Simulation summary

With spin-polarised G0W0@HSE06, we obtain for FeO (No. 71) (start: HSE06) a height of the lowest empty d state above the conduction band bottom from one-shot GW on top of HSE06 of 1.14 eV.
Calculations on GaFeRh$_2$ (No. 225) (double counting: fixed, kelvin: 600) with PBEsol+DMFT at 600 K with a fixed double counting, paramagnetic yield a paramagnetic DMFT band gap of 0.0 eV, a largest long-lived local moment along one axis in paramagnetic DMFT of 3.0 μB and a largest equal-time local moment ⟨m_z²⟩^(1/2) from dynamical mean-field theory (DMFT) of 3.13 μB.
Calculations on Li$_2$Si$_6$O$_{13}$ (No. 9) with r²SCAN+rVV10 (remark: without LO-TO splitting) yield an ω$_{max}$(Γ) of 1261 1/cm.
With an optimally tuned hybrid (PBE-based, with a spin-orbit correction), we obtain for elpasolite LaLiCs$_2$Cl$_6$ a calculated lowest direct band gap minus fundamental band gap from the optimally tuned hybrid of 0.00 eV.
With r²SCAN+rVV10, we obtain for Zr$_3$Sb (No. 121) a V/N of 22.9 Å³ per atom.
With DFT-r2SCAN, we obtain for spinel Y2CdS4 (Fd-3m) a V/N of 25.4 Å³ per atom.
Calculations on ZnSiAs$_2$ (No. 112) with r²SCAN+rVV10 yield a V/N of 21.2 Å³ per atom.
With DFT-HSE06, we obtain for ordered Ba$_{0.5}$Sr$_{0.5}$TiN$_2$ (No. 99) a calculated band gap of 1.86 eV.
Calculations on Ba$_3$O$_2$CN$_2$ (No. 164) with HSE06+D3 yield a ΔE$_f$ of -1.78 eV per atom.
With DFT-r2SCAN, we obtain for Tl2ZnGeO4 (I-4) a total magnetic moment per atom of 0.00 μ_B/atom.
Calculations on GaBaGe (No. 187) with DFT-r2SCAN yield an α$_{sol}$ (flat surface) of 57 %, a −Re(ε)/Im(ε) at a wavelength of 532 nm of 0.00, a reflectivity R(λ = 532 nm) of 44 %, a daylight transmittance at a film thickness of 10 nm of 29 % and a variation of reflectance R with polarisation at 532 nm of 24 points.
With DFT (LDA), we obtain for beta-Ni3Sb (Fm-3m) (compare: mixture) a calculated E$_g$ (LDA) of 0.00 eV.
Calculations on PbInBaH (No. 156) with DFT-HSE06 yield a ΔE$_f$ of -0.48 eV per atom.
With DFT-PBEsol, we obtain for RbIn(OH)4 (C2) a ΔE$_f$ of -1.33 eV per atom.
With DD-r²SCANH with spin-orbit coupling, we obtain for LiCuGa2Te4 (I-4) a difference between the lowest direct and fundamental band gaps (E$_{dir}$ − E$_g$) in DD-r2SCANH of 0.00 eV.
Calculations on Co$_2$C$_3$N$_6$ (No. 167) with HSE06, on the structure from r²SCAN yield a high-frequency dielectric constant (HSE06) of 7.93.
Calculations on MgBi$_2$Tl$_2$Te$_5$ (No. 156) with DFT-r2SCAN yield a ΔE$_f$ of -0.48 eV per atom.
With r²SCAN+rVV10, we obtain for La2RuI (R-3m) a total magnetic moment per atom of 0.00 μ_B/atom.
With r²SCAN+rVV10, we obtain for Cs2Rb3AgSb2 (R-3m) a total magnetic moment per atom of 0.00 μ_B/atom.
Calculations on Sr$_4$BN$_3$F$_2$ (No. 166) with DFT-HSE06 yield a calculated band gap of 2.70 eV.
With r²SCAN+rVV10, we obtain for Ag$_3$SbI$_6$ (No. 146) a calculated density of 5.38 g cm⁻³, an energy relative to competing phases of 36 meV per atom and a cohesive energy E$_c$ of 2.37 eV per atom.
Calculations on SrI2 (Fm-3m) with r²SCAN+rVV10 yield a total magnetic moment per atom of 0.00 μ_B/atom.
With DFT-PBEsol, we obtain for PdTe (Fm-3m) a V/N of 20.9 Å³ per atom. Experiment gives PdTe (P63/mmc) a volume of 21.17 Å³/atom (diffraction).
Calculations on ZnSiAsP (Pmm2) with DFT-r2SCAN yield a largest principal effective mass of holes of 7.16 mₑ, a m*$_{DOS}$,h of 0.75 mₑ, a splitting between the top two valence bands at the VBM of 0.39 eV, a minimum splitting between the top two valence bands near the VBM of 0.29 eV, an e–h directional contrast of 12.6 and a max(⟨m$_e$*⟩, ⟨m$_h$*⟩) of 0.30 mₑ.